Computed values

## Mo2GaC MAX phase (space group P6_3/mmc)
optB88-vdW results
DOS near EF (about ±0.4 eV): 0.603 states/eV per atom

## silicon carbide (space group P4_2/mnm)
r²SCAN results
average volume per atom: 10.7 Å³ per atom
experiment: SiC (R3m): volume = 10.33 Å³/atom (diffraction)

## Y3NiGa3Sn2(10-10) (space group P-62m), 12.4 Å thin film
HSE03 results
remark: doubtful: it includes the strain energy of another functional's geometry
surface energy σ: 0.85 J/m²

## Zr8Cu (space group I4/mmm), (001) surface, 8.4 Å film
r2SCAN+D3(BJ) results
computed bandgap energy: 0.00 eV

## CsUAuTe3(110) (space group Cmcm), 4.2 Å thin film
HSE results
largest atomic spin magnetic moment: 2.350 Bohr magnetons

## PdAu2Cu4Sn5 (space group P3m1), Mn substituting for Cu (site 1 of 4), 1 in 12
HSE results
DOS near EF (about ±0.4 eV): 0.344 states/eV per atom
spin polarization P close to the Fermi level: -1.98 %
largest atomic spin magnetic moment: 4.184 Bohr magnetons

## LaYRuCu, film, in (110) orientation,, ~7 Å thick, outermost Cu replaced by Au
GGA-PBEsol results
DOS near EF (about ±0.2 eV): 0.643 states/eV per atom

## ScAlCl6 (space group R3)
LDA results
hole eff. mass (directional harmonic avg.): 1.914 m0
modulus of rigidity (Hill average): 13.30 GPa
Young's modulus E in the Hill approximation: 33.72 GPa
largest normal-mode wavenumber at the simulation cell's Brillouin-zone center: 412.1 1/cm
Poisson's ratio νH in the Hill approximation: 0.268